r2SCAN gives tetragonal CuGe2RuSr in I-4m2, no. 119 a room-temperature resistivity of 39 μΩ cm.
PBEsol+D3(BJ) gives CsKAg2Te2 in P-3m1 an effective mass of electrons of 0.08 m_e.
LDA gives orthorhombic AlAsInP in Pmm2, no. 25 (uniaxial strain ε = +0.75% along [001]) a V/N of 24 Å³/atom.
MACE-MPA-0 (machine-learned potential) predicts that body-centered cubic K ((001) plane strained biaxially by -2%) has a total energy per atom referenced to zero strain of 0.502 meV atom⁻¹ and a ⟨σ∥⟩ (tension positive) of -0.038 GPa.
r2SCAN predicts that orthorhombic CdHg3Se5Zn in Imm2, no. 44 (at p = 2 GPa) has a V/N of 27 Å³/atom.
HSE06 gives chalcopyrite AgAlSe2 in I-42d (+2% uniaxial strain along [001]) a theoretical Eg of 2.3 eV. In the lab, unstrained AgAlSe2 (I-42d) shows a band gap of 2.55 eV.
HSE06 predicts that orthorhombic GeNi2SiSr in Fmm2, no. 42 has a theoretical Eg of 0.0 eV.
r2SCAN+rVV10 gives SiCl3 in R-3 (remark: doubtful: it includes the strain energy of another functional's geometry) an enthalpy of formation of -1.4 eV atom⁻¹.
PBEsol+D3 gives tetragonal Bi2Mg2Sr in I4/mmm, no. 139 ((001) plane strained biaxially by +1%) a total energy per atom referenced to zero strain of 1.211 meV atom⁻¹ and a ⟨σ∥⟩ (tension positive) of 0.641 GPa.
r2SCAN gives tetragonal AuSi2SrZn in I-4m2, no. 119 a D(E) averaged from about 0.2 eV below to about 0.2 eV above EF of 0.220 states/eV per atom, an orientationally averaged unscreened plasma frequency of 4.981 eV, an intraband plasma energy for polarisation parallel to the basal plane of 5.260 eV, a ħω_p,c of 4.368 eV, a bulk resistivity × MFP, directional mean of 18.42 10⁻¹⁶ Ω m² and a ρλ perpendicular to the c-axis of 17.27 10⁻¹⁶ Ω m².
r2SCAN predicts that tetragonal Cl4Cs2F2Se in I4/mmm, no. 139 (uniaxial [110] strain of +2.25%, laterally clamped) has a total energy per atom referenced to zero strain of 0.751 meV atom⁻¹ and a tension-positive uniaxial stress of 0.362 GPa.
r2SCAN predicts that rocksalt PbTe in Fm-3m, no. 225 (uniaxial strain ε = +2.25% along [110]) has a theoretical Eg of 0.9 eV. Measurements on unstrained PbTe (rock salt, Fm-3m) find a band gap of 0.19 eV (4 K, earlier experiment).
HSE06 gives hexagonal AuInZr in P63mc, no. 186 a V/N of 21 Å³/atom.
r2SCAN predicts that HfTaNi4Si4 in Cmmm has a V/N of 13 Å³/atom.
MACE-MPA-0 (machine-learned potential) predicts that Cs2ThBr3Cl2I in Fmm2 has a highest Γ-point phonon frequency of the simulation cell of 259.8 1/cm.
rMS-RPBEl predicts that Ir2PtNi in I-4m2 has a D(E) averaged from about 0.2 eV below to about 0.2 eV above EF of 1.127 states/eV per atom and a mean Fermi velocity ⟨vF⟩ of 3.481 10⁵ m/s.